compound  space group  system  measured  theory  volume [Å3/atom]
Hf3Ru4N7  #12  -  -  r2SCAN  10.6
21H-carborundum  #156  (0001) plane strained biaxially by -1.5%  unstrained SiC (R3m): volume 10.33 Å³/atom (diffraction)  PET-OMAD-S (machine-learned potential)  10.1
C18H12N4  P-1  -1.5% biaxial strain in the (001) plane  unstrained C18H12N4 (P-1): volume 11.19 Å³/atom (295 K, diffraction)  r²SCAN+D3(BJ)  10.4
CrAu2  #139  +1.2% strain applied along the [001] axis  -  r²SCAN+rVV10  16.7
SrMg6Zn4  #187  -  -  vdW-DF-C09  20.8
Pb7Se3Te4  #166  +0.8% strain applied along the [0001] axis  -  PBEsol  31.3
IrPtSi2  Pmc21  -  -  vdW-DF-C09  14.7
K2Li2HfTe4  C2/m  -  -  PBEsol  29.0
ordered SnS0.2Te0.8  #166  P = 2 GPa  -  PET-OMat-S (machine-learned potential)  29.7
Sn2Si2CGe3  #35  -  -  PBEsol  21.1
CdB2O4  I4/m  -  -  r²SCAN+D3(BJ)  9.9
cubic sodium metatantalate  #221  -  volume 12.15 Å³/atom (diffraction)  r2SCAN  12.3
ZnTe (zinc telluride)  -  -  volume 28.22 Å³/atom (diffraction)  r2SCAN  28.5
CsBe4As3  #123  +3% strain applied along the [001] axis  -  mBEEF  19.4
ordered PtS1.6Se0.4  #164  +1% strain applied along the [1-100] axis  -  HSE06+D3  19.1
ZrTe5 (zirconium pentatelluride)  #63  -  -  SCAN+rVV10  33.6